Simulation summary

When HfNb7C2N6 (space group Pmm2) (-2.4% equibiaxial strain in (100)) is calculated with DFT-PBE, the N(E) within ~0.4 eV of E_F is 0.430 states/eV per atom, the strain energy per atom is 31.07 meV atom⁻¹ and the average in-plane stress (tensile positive) is -19.25 GPa.

In experiments on NaPb (I41/acd), the formation enthalpy is -45.9 kJ/mol (298 K). When NaPb (space group R-3m) is calculated with DFT-PBEsol, the formation enthalpy is -0.08 eV/atom.

When a 2D sheet of SnPtS2Se2 is calculated with rev-vdW-DF2, the hole effective mass (harmonic mean over directions) is 0.422 m_e.

When Fe2Co3Pt3 (space group P-4m2) (under uniaxial strain of -1.2% in the [001] direction) is calculated with DFT-PBE, the total magnetic moment per atom is 1.49 μ_B/atom.

Measurements on BN (F-43m) find a volume of 5.91 Å³/atom (diffraction). When c-boron nitride is calculated with PBE+D3, the volume is 5.9 Å3/atom.

When Co2SiGe (space group P4/mmm) (+1% uniaxial strain along [110]) is calculated with DFT-PBEsol, the total magnetic moment per atom is 0.29 μ_B/atom.

We ran GFN1-xTB (tight binding) on Si7C (space group P-43m) (-4.5% biaxial (001) strain at constant perpendicular cell length) and found that its N(E) within ~0.2 eV of E_F is 0.202 states/eV per atom, its strain energy per atom is 63.57 meV atom⁻¹ and its average in-plane stress (tensile positive) is -13.13 GPa.

When Cs2Mn3HfF12 (space group R-3m) is calculated with PBE+U, the largest on-site spin moment is 4.670 Bohr magnetons.

When HfSiGeO6 (space group P2) is calculated with MACE-MPA-0 (machine-learned potential), the volume is 18.3 Å3/atom.

When Ca2PCl (space group P3m1) is calculated with GLLB-SC (remark: doubtful), the hole effective mass (harmonic mean over directions) is 1.232 m_e.

We ran rev-vdW-DF2 on hcp titanium (remark: without LO-TO splitting) and found that its ω_max(Γ) is 183 cm^-1.

When BiIn (space group P4/mmm) is calculated with DFT-PBE, the N(E) within ~0.2 eV of E_F is 0.555 states/eV per atom, the directionally averaged bare plasma frequency is 7.132 eV and the directionally averaged resistivity–mean free path product is 10.62 10⁻¹⁶ Ω m².

When tetragonal lead titanate (uniaxial [001] strain of +3.6%, laterally clamped) is calculated with DFT-HSE06, the theoretical E_gap is 3.35 eV.

We ran DFT-PBE on In2GaAlO6 (space group P-6m2) (+1% biaxial strain in the (0001) plane) (remark: without LO-TO splitting) and found that its ω_max(Γ) is 699 cm^-1.

We ran DFT-r2SCAN on In2GaAlO4 (space group P-3m1) (remark: doubtful: it includes the strain energy of another functional's geometry) and found that its formation enthalpy is -2.00 eV/atom.

We ran rev-vdW-DF2 on HfPtSe4 (space group C2/m) (+2% biaxial (100) strain at constant perpendicular cell length) and found that its theoretical E_gap is 0.00 eV.